RPBE predicts that RbSn2Br5 (space group I4/mcm) has a volume of 41 Å³ per atom. PBE predicts that skutterudite rhodium triantimonide has a lattice constant a of 9.374 Å. Experiment gives it a = 9.232 Å (skutterudite, 298 K). HSE06 gives trigonal titanium(II) bromide (TiBr2) (space group #164) a volume of 31 Å³ per atom. r2SCAN+D3 gives cubic cobaltosic oxide (Co3O4) (space group #227) (remark: D3 may have made this false; the highest polar mode's) a TO phonon at Γ of 660 cm⁻¹. r2SCAN predicts that orthorhombic Cs2Sb (space group #62) has a cohesive energy of 1.89 eV per atom. mTASK predicts that Tl3AsSe3 (space group R3m) (on the r2SCAN+rVV10 structure) has a calculated least direct gap of 1.73 eV. Experiment gives Tl3AsSe3 (R3m) a band gap of 1.3 eV. r2SCANh gives scheelite-type lead tungsten oxide a bulk modulus of 77 GPa. Experiment gives it a bulk modulus of 64 GPa (scheelite, 298 K, isothermal, K' fixed at 4, high-pressure X-ray diffraction). revPBE+D3 predicts that cubic sodium monoxide (Na2O) (space group #225) has a volume of 14 Å³ per atom. In the lab, it shows a volume of 14.25 Å³/atom (diffraction). optB88-vdW gives monoclinic titanium trisulphide (TiS3) (space group #11) a volume of 19 Å³ per atom. Measurements on it find a volume of 18.12 Å³/atom (293 K, diffraction). r2SCAN predicts that L12 scandium trialuminide has a formation energy of -0.5 eV per atom. Experiment gives it a formation enthalpy of -174 kJ/mol (L12 ordered cubic, 300 K). LAK gives ceria (ceric oxide) an elastic constant C33 of 347 GPa, an elastic constant C44 of 43.9 GPa and an elastic constant C66 of 43.9 GPa. Experiment gives it a C44 of 60 GPa (fluorite, single crystal, 298 K). r2SCAN, at 300 K with vibrations gives copper (Cu) a volume of 12 Å³ per atom. Experimentally, Cu (Fm-3m) has a volume of 11.58 Å³/atom (diffraction). vdW-DF-cx predicts that orthorhombic Ba3Tb2P4S16 (space group #60) (remark: 4f levels left out) has a calculated band gap of 2.2 eV. HSE06+D3 predicts that orthorhombic lead hafnium oxide (PbHfO3) (space group #55) has a bulk modulus of 145 GPa. Experimentally, it has a bulk modulus of 142 GPa (orthorhombic perovskite). HSE06 predicts that orthorhombic NaIn(TeO3)2 (space group #61) (on the r2SCAN structure) has a calculated band gap of 4.3 eV. HSE06 gives hexagonal NbAu2 (space group #191) a lattice constant a of 4.648 Å and a lattice constant c of 2.744 Å. In the lab, it shows a = 4.61, c = 2.72 Å (diffraction). revPBE predicts that geikielite (magnesium titanium trioxide) (space group #148) has an elastic constant C33 of 243 GPa, an elastic constant C44 of 67.4 GPa and an elastic constant C66 of 87.1 GPa. RPBE predicts that monoclinic Li3NiCoMnO6 (space group #5) (remark: in its own antiferromagnetic order) has a net magnetic moment of 0.0 μB per atom. r2SCAN predicts that tetragonal europium diselenide (EuSe2) (space group #140) has a calculated band gap of 0.0 eV. r2SCAN predicts that Cu2ZnSnSe4 (space group I-42m) has a volume of 23 Å³ per atom. In experiments on it, the volume is 22.93 Å³/atom (diffraction). B3LYP gives alpha-NbO2 (space group I41/a) an elastic constant C33 of 380 GPa, an elastic constant C44 of 96.5 GPa and an elastic constant C66 of 63.9 GPa. In the lab, it shows a C33 of 388 GPa (low-temperature phase (distorted rutile), single crystal, low temperature), a C44 of 94 GPa (low-temperature phase (distorted rutile), at low temperature) and a C66 of 57 GPa (single crystal, 293 K). r2SCAN+rVV10 gives Cu3SbSe3 (space group Pnma) a calculated least direct gap of 0.87 eV. r2SCANh gives orthorhombic Mg10Si3O14(OH)4 (space group #34) a volume of 9 Å³ per atom. In the lab, it shows a volume of 8.94 Å³/atom (diffraction). rVV10 predicts that EuGa2Se4 (space group Fddd) has a volume of 27 Å³ per atom. Experiment gives it a volume of 26.18 Å³/atom (diffraction). PBE+D3 gives orthorhombic Ba2BiFeS5 (space group #62) a calculated least direct gap of 0.74 eV. Experiment gives Ba2BiFeS5 (Pnma) a band gap of 1.28 eV (orthorhombic Pnma, powder, UV-vis-NIR absorption). r2SCAN+D3 predicts that orthorhombic strontium dihydroxide (Sr(OH)2) (space group #62) has a lattice constant a of 9.764 Å, a lattice constant b of 3.891 Å and a lattice constant c of 6.011 Å. r2SCAN+D3 predicts that fluorite-type yttrium(II) hydride has a lattice constant a of 5.177 Å. When YH2 (Fm-3m) is measured, a = 5.199 Å (fluorite type). optB88-vdW gives T′-neodymium copper oxide (space group #139) a volume of 14 Å³ per atom. Experimentally, it has a volume of 13.57 Å³/atom (293 K, diffraction). HSE06 predicts that B1 sodium hydride has a lattice constant a of 4.804 Å. As measured, it has a = 4.89 Å (rock salt). RPBE gives cubic zirconium(IV) oxide a volume of 11 Å³ per atom. When ZrO2 (Fm-3m) is measured, the volume is 11.34 Å³/atom (diffraction). revPBE predicts that santarosaite (copper(II) metaborate) has a volume of 9 Å³ per atom. In the lab, CuB2O4 (I-42d) shows a volume of 8.90 Å³/atom (diffraction). HSE06+D3 gives α-SrSiO3 (space group C2/c) a formation energy of -3.2 eV per atom. Experiment gives it a formation enthalpy of -371.2 kcal/mol (single crystal, 298 K).